Calculated properties

La$_4$ScTe$_5$ in R-3m / r2SCAN / formation energy -1.71 eV/atom
rhombohedral Sb$_2$Se$_3$ in R-3m / rev-vdW-DF2 / density 5.89 g/cm³ / states at Fermi level 0.003 per eV per atom [expt.: Sb2Se3 (orthorhombic, Pnma): density 5.81 g/cm³ (298 K)]
SrCaYBiO$_6$ in P-1, neutral vacancy on the Bi sublattice (V$_{\mathrm{Bi}}$) / r2SCAN / change of the net moment by a vacancy 1 μB
La$_2$Ni$_9$Al(100) surface in Cmmm / r2SCAN / surface energy 1.79 J/m2
Ti$_5$Ru$_6$Al(120) surface in Immm / r2SCAN / work function 3.85 eV
La$_2$Ni$_3$IrSi$_4$ in P4mm / r2SCAN / shear modulus 55 GPa / Young's modulus 145 GPa
SrCrF$_4$ in I4/mcm / r2SCAN / elongation of the equilibrium shape 1.07 / flatness of the equilibrium shape 1 / share of the equilibrium shape on its main form of face 35 % / mean surface energy of the equilibrium shape 0.61 J/m² / formation energy of a 5 nm particle -3.427 eV per atom / sphericity of the equilibrium shape 0.93
ZrS3 in P21/m / the study of doping limits (r²SCAN+rVV10, against HSE06's band edges) / n-type doping limit below the conduction-band bottom -0.71 eV / p-type doping limit above the valence-band top -0.39 eV / lower doping limit -0.71 eV
ZrNiIr(101) surface in Imma, slab: large / RPBE / adsorption energy of H by RPBE -0.923 eV
Zr$_2$Ni$_3$Al$_5$ in Cmc2$_1$ / r2SCAN / density 5.43 g/cm³ / energy above competing phases 42 meV/atom / cohesive energy 4.97 eV/atom / states at Fermi level 0.40 per eV per atom
Tb2Ir2Pb in C2/c / r2SCAN / volume 22.1 Å³/atom
Cu$_{16}$Cd$_7$PdO$_{32}$ in I-4 / r²SCAN+U / formation energy -0.80 eV/atom
perovskite BiInO$_3$ in Pna2$_1$ / r2SCAN / static dielectric constant 47.4 [expt.: BiInO3 (Pnma): static permittivity 45 (film, impedance analyser)]
GaTi$_3$N$_4$ in Pm-3m / r²SCAN+rVV10 / shear modulus 154 GPa / Young's modulus 388 GPa
KZn2F6 in P-31m / r2SCAN / formation energy -2.42 eV/atom
OsPt8Ga7Sn8 in F-43m / r2SCAN / formation energy -0.43 eV/atom
Co3Sn7 in Im-3m / r2SCAN / volume 19.3 Å³/atom
In$_3$Te$_4$ in R-3m / r²SCAN+rVV10 / volume 31.0 Å³/atom
Ta$_4$NiB(100) surface in P4/nbm, ISPIN = 1 / r2SCAN / work function 4.11 eV
Li4SrN2 in I41/amd, (001) surface / r2SCAN / surface energy 0.61 J/m2
Ca2W3O8 in Cm / r²SCAN+U / density 7.69 g/cm³ / energy above competing phases 170 meV/atom
Zn$_8$HfSn$_{15}$O$_{40}$ in Cm / r²SCANh / magnetic moment 0.00 μB/atom
L12 Pt3Pb in Pm-3m / r2SCAN / volume 17.1 Å³/atom [expt.: volume 16.71 Å³/atom (diffraction)]
Sr$_2$Pd$_2$Bi(112) surface in Immm / RPA, on RPBE's structures / adsorption energy of OH in the RPA -1.29 eV / adsorption energy of O in the RPA -0.14 eV / adsorption energy of O less that of OH in the RPA 1.15 eV